Calculated properties

Boltzmann equation in r2SCAN gives CuIn3P2S2 (P-4m2) (temperature: 300) an average lattice thermal conductivity at room temperature from the Boltzmann transport equation with r2SCAN of 7.96 W m-1 K-1, a lattice thermal conductivity along the least conductive direction at room temperature (r2SCAN) of 6.45 W m-1 K-1, a lattice thermal conductivity anisotropy κ_max/κ_min at room temperature (r2SCAN) of 1.35, a r2SCAN average phonon linewidth-to-frequency ratio at room temperature of 1.7 % and a ratio of coherence conductivity κ_c to total lattice thermal conductivity κ_L at room temperature (BTE with the r2SCAN functional) of 1.15 %.
r²SCAN predicts that V6C5 (P3112) has an avg. imaginary dielectric constant from band-to-band transitions (800–2500 nm) of 48.5, an average C_abs/V of a small sphere in water (λ = 700–1350 nm) of 4.4 μm² per μm³ and an average C_abs/V of a small sphere in water (λ = 400–700 nm) of 14.7 μm² per μm³.
r2SCAN+rVV10, without spin-orbit coupling, averaged at 300 K, over all directions gives CaPb3Te4 (R-3m) an average effective mass of holes of 0.20 m0.
r²SCAN predicts that Ag2GaAlS4 (I-4) has a r2SCAN-calculated ε_inf of 5.74.
r2SCAN+rVV10 predicts that Er4CdS7 (Cm) has a modulus of rigidity of 40 GPa and an elastic modulus (E) of 103 GPa.
r²SCAN gives an Y3ZnN(310) slab (Pm-3m) a specific surface energy of 1.3 J m-2.
r²SCAN gives TiV2GaC2 (P63/mmc) a crystallographic density D_x of 5.98 g cm⁻³, a ΔE vs. competing phases of -13 meV per atom, a cohesion energy of 6.08 eV per atom and a DOS(E_F) of 0.43 per eV per atom.
r²SCAN predicts that Bi2Ga4O9 (P21212) has a crystallographic density D_x of 7.12 g cm⁻³, a ΔE vs. competing phases of -21 meV per atom and a cohesion energy of 4.57 eV per atom.
r²SCAN gives BaPt (P63/mmc) a volume of 30 Å3/atom. Experiment gives it a volume of 30.01 Å³/atom (293 K, diffraction).
r2SCAN+U gives MgMn3Cr8O16 (P-4m2) a MFP above which phonons contribute half of κ_L at room temperature from the Boltzmann transport equation with r²SCAN+U of 204.4 nm and a relative weight of four-phonon processes in the scattering of heat-conducting phonons at room temperature (r2SCAN+U Boltzmann transport) of 4.0 %.
r²SCAN gives TaVB4 (P6/mmm) a modulus of rigidity of 226 GPa and an elastic modulus (E) of 533 GPa.
a calculation of the electrons' pair interaction (RPA screening on LDA's bands, with Morel-Anderson retardation) gives LaMg4Ni (P-62m) an effective Coulomb repulsion μ* at a phonon energy scale of 25 meV of 0.19.
r2SCAN, from the Fermi surface gives SrNi3Ge2 (P63/mmc) a mean intraband plasma frequency of 4.86 eV.
r²SCAN gives FeZn (P4/mmm) a ΔE_f of 0.0 eV per atom.
r2SCAN+D4 gives tellurium(IV) fluoride (P212121) an ω_max(Γ) without LO-TO splitting of 674 cm-1, a strongest Raman mode frequency of 641 cm-1 and an area of the dominant Raman line normalised to that of the whole spectrum of 30 %.
r²SCAN gives Mn2Ir (Cmcm) a magnetisation μ₀M with spins free to rotate of 0.00 T and an energy of the FM state above the lowest magnetic order (collinear or noncollinear) of 343 meV per magnetic atom.